Calculated properties

Task: estimate the HSE06 result for ZnGeN2 (space group R-3m, no. 166).
Answer: effective mass of electrons 0.33 m₀

Task: estimate the GGA-PBEsol result for CsKSe (space group P4/nmm, no. 129).
Answer: effective mass of electrons 0.27 m₀

Task: estimate the rev-vdW-DF2 result for LiInSeS (space group I212121, no. 24).
Answer: effective mass of electrons 0.24 m₀

Q: What does r²SCAN give for BaZnMgTe3 (space group Cmcm)?
A: The effective mass of electrons is 0.22 m₀.

Q: What does OFR2 give for ordered In0.5Al0.5S (space group Ima2, no. 46)?
A: The effective mass of electrons is 0.34 m₀.

Task: estimate the PBEsol+D3(BJ) result for ordered AlAs0.625Sb0.375 (space group R3m, no. 160) (remark: doubtful).
Answer: effective mass of electrons 0.10 m₀

Q: What does r²SCAN+D3(BJ)-ATM give for Cs2PdO2 (space group Cmc21)?
A: The effective mass of electrons is 1.25 m₀.

Task: estimate the mTASK result for BaPbSSe (space group R3m).
Answer: effective mass of electrons 0.34 m₀

Q: What does LDA give for SnSi5C6 (space group P-4m2, no. 115) (remark: doubtful)?
A: The effective mass of electrons is 0.37 m₀.

Task: estimate the HLE16 result for AlSc3O6 (space group R3, no. 146) (remark: doubtful).
Answer: effective mass of electrons 3.03 m₀

Task: estimate the GGA-PBEsol result for SrCd2PbTeSe3 (space group Pm, no. 6).
Answer: effective mass of electrons 0.30 m₀

Task: estimate the HSE03 result for CdGa2S4 (space group P-42m, no. 111).
Answer: effective mass of electrons 0.22 m₀
As measured, CdGa2S4 (I-4) has an electron mass of 0.19 m_e (single crystal, in the basal plane, 10 K, analysis of measured exciton spectra).

Q: What does r²SCAN give for Y2Ga2AlN5 (space group R3m, no. 160)?
A: The effective mass of electrons is 0.20 m₀.

Task: estimate the N12 result for Al3PAs2 (space group Pmm2).
Answer: effective mass of electrons 0.31 m₀

Task: estimate the r²SCAN+rVV10 result for ordered ZnS0.2Te0.8 (space group I-4, no. 82).
Answer: effective mass of electrons 0.12 m₀

Q: What does r²SCAN give for Mg2Hg2S3Se (space group P3m1)?
A: The effective mass of electrons is 0.12 m₀.